First-principles data

hybrid DFT (HSE06) gives CdHg2ZnTe4 (No. 38) a volume of 33.7 A^3/atom.
PET-OMat-S (machine-learned potential) predicts that BaCa3Pd (No. 107) has an elastic stiffness c44 of 8.65 GPa, a νH of 0.254, a polycrystalline longitudinal sound velocity of 3.220 km/s, a shear sound speed (polycrystalline) of 1.849 km/s and an elastic-constant Debye temperature TD of 178.7 K.
DFT (LDA) gives Mg2Si (dimagnesium silicide) (No. 225) (remark: without LO-TO splitting) a highest Γ-point phonon frequency of 288 1/cm. In the lab, it shows a highest zone-centre phonon of 266.9 cm⁻¹ (300 K, infrared-active TO mode).
DFT (r2SCAN) predicts that rock-salt CaO (Fm-3m) (-0.8% biaxial strain in the (111) plane) (remark: without LO-TO splitting) has a highest Γ-point phonon frequency of 293 1/cm. Measurements on unstrained CaO (Fm-3m) find a highest zone-centre phonon of 311 cm⁻¹.
hybrid DFT (HSE06) gives CdPb2Se3 (No. 164) an electron effective mass m* of 0.23 m₀.
DFT (LDA) predicts that TaNbRu2 (P4/mmm) has a volume of 15.2 A^3/atom.
DFT (PBEsol) predicts that RbIn4I5 (No. 87) has a volume of 41.2 A^3/atom.
optB86b-vdW gives Yb4Ag3PtSb4 (P-43m) (remark: 4f levels left out) a calculated electronic band gap of 0.00 eV.
DFT (r2SCAN) gives LiAg2SO4F (No. 111) a harmonic average of the effective mass of holes over crystal directions of 1.304 m₀ and a highest phonon frequency at q = 0 for the cell used in the calculation of 1064 1/cm.
PET-OMat-S+D3(BJ) (machine-learned potential) gives RbHgInBr6 (No. 149) an elastic stiffness c44 of 5.53 GPa, a νH of 0.383, a polycrystalline longitudinal sound velocity of 2.029 km/s, a shear sound speed (polycrystalline) of 0.883 km/s and an elastic-constant Debye temperature TD of 89.80 K.
LAK gives MgTiRhAl (F-43m) a calculated lowest direct bandgap of 1.512 eV.
DFT (r2SCAN) gives WTi2TaC4 (R3m) a D_calc of 10.11 g/cm3, an avg. NN distance rNN of 2.178 angstrom, an a-axis length of 3.091 angstrom, a c lattice constant of 30.28 angstrom and an average of the 6 shortest interatomic distances from the Ta site of 2.204 angstrom.
TM gives Cu2SiS3 (No. 44) a calculated lowest direct bandgap of 0.338 eV. As measured, Cu2SiS3 (Cc) has a band gap of 2.56 eV (powder).
DFT (LDA) predicts that VNb2CN2 (No. 139) has an average DOS within approximately ±0.2 eV of the Fermi level of 0.542 states/eV per atom.
PET-OMat-S (machine-learned potential) predicts that Rh3CoGa2 (No. 164) has an E_form of -0.41 eV/atom.
vdW-DF2 gives InGa3P2Sb2 (No. 160) a wavenumber of the lowest-lying optical phonon at the Brillouin zone centre (negative if imaginary) of 26.39 1/cm.
TM gives CdZn3O4 (Amm2) (remark: doubtful: the cell isn't fully relaxed) an E_form of -1.26 eV/atom.
DFT (r2SCAN) gives CaHgBr2 (No. 166) an a-axis length of 4.209 angstrom, a c lattice constant of 28.71 angstrom, a D_calc of 4.529 g/cm3 and an avg. NN distance rNN of 3.179 angstrom.
DFT (PBEsol) predicts that HfZr3Pd2 (P4mm) (at 4 GPa) has a volume of 18.7 A^3/atom.
DFT (r2SCAN) predicts that KSnSe3 (P-1) has an electron effective mass m* of 0.55 m₀.
MACE-MPA-0 (machine-learned potential) predicts that Li2In2STe3 (No. 5) (remark: without LO-TO splitting) has a highest Γ-point phonon frequency of 339 1/cm.
DFT (PBEsol) gives HfNi2Si2 (No. 139) an E_form of -0.83 eV/atom.
hybrid DFT (HSE06) predicts that Ca4Fe (No. 221) (on the lattice of Ca4Pt) (remark: without LO-TO splitting) has a highest Γ-point phonon frequency of 230 1/cm.
SOGGA predicts that Mg2HgZnSeTe3 (No. 8) has an E_form of -0.51 eV/atom.
hybrid DFT (HSE06) predicts that HfZrPtN (No. 187) has a calculated electronic band gap of 0.00 eV.
DFT (PBEsol) gives half-Heusler ZrPtPb a volume of 22.1 A^3/atom.
rVV10 gives Te2As2S (No. 166) an electron effective mass m* of 0.08 m₀.
HISS predicts that hcp titanium (+2% uniaxial strain along [0001]) has an average DOS within approximately ±0.2 eV of the Fermi level of 0.533 states/eV per atom and a mean Fermi speed of 4.432 10⁵ m/s.
r2SCAN+rVV10 predicts that Ba4Zr3PbO12 (No. 229) (-1.6% uniaxial strain along [111]) has a volume of 14.8 A^3/atom.
r2SCAN+D3(BJ)-ATM predicts that Ba2ScAuO4 (No. 123) has an electron effective mass m* of 1.09 m₀.
HSE12s gives Nb8AsP7 (Cmm2) (+1.6% biaxial strain in the (010) plane) a calculated electronic band gap of 0.00 eV.
HISS gives Co2InGe2 (No. 12) an average DOS within approximately ±0.4 eV of the Fermi level of 0.238 states/eV per atom.